Calculated properties

- MgV2TeO7 (space group P-1, #2): r²SCAN atomic volume 12.7 Å³ per atom
- Ba2Tl3Sn (space group P3m1): r²SCAN ratio of the second-largest to the largest principal plasma energy 0.96, fraction of incident solar radiation absorbed by a flat surface 49 %, visible light transmittance of a film 200 nm thick 0.00 %, plasmonic quality factor −ε1/ε2 at 555 nm 0.00, spectral reflectance at 555 nm 48 %, reflectance difference between polarizations at 555 nm 10 points
- Sc12Ni5Sb (space group Immm, #71): r²SCAN atomic volume 19.7 Å³ per atom
- Hf3GaN (space group Cmcm, #63), (0 1 1) surface plane: r²SCAN E_vac − EF 3.74 eV
- Y4AlN3 (space group P63/mmc, #194): r2SCAN, with independent particles imaginary part of the film's refractive index at 365 nm 1.20, film n at 365 nm 2.13
- Ni3PdSi4 (space group P21/m, #11): r2SCAN, from the Fermi surface direction-averaged plasma frequency 4.99 eV
- Ga7Te10 (space group R32): DD-r2SCANH with spin-orbit coupling difference between the lowest direct and fundamental band gaps (E_dir − Eg) in DD-r2SCANH 0.08 eV
- ordered Cd0.75Zn0.25S (space group P-43m, #215): HSEsol (remark: without LO-TO splitting) ω_max(Γ) 308 cm⁻¹
- β-magnesium molybdate, gap: G0W0, wavelength: 589, thickness: 500: G₀W₀@r2SCAN calculated G0W0 band gap to which the spectrum is shifted 6.75 eV; vs measured: band gap = 4.97 eV (single crystal, optical absorption edge)
- ScMnGe (space group P-62m, #189): r²SCAN ΔHf -0.69 eV atom⁻¹
- CdIn4P4Se (space group I-4, #82), (1 0 1) surface plane: r2SCAN+rVV10 (remark: may be polar) surface energy σ 0.91 J m⁻²
- Cu2MgGeTe4 (space group I-42m, #121): r2SCANh calculated Eg 0.91 eV